Simulation summary

## β-pyrochlore CsOs2O6
SCAN results
Os spin moment: 0.60 μ_B

## orthorhombic perovskite NaOsO3
BEEF-vdW results
Os spin moment: 0.96 μ_B
observed: ordered moment = 1 μB (perovskite, for Os)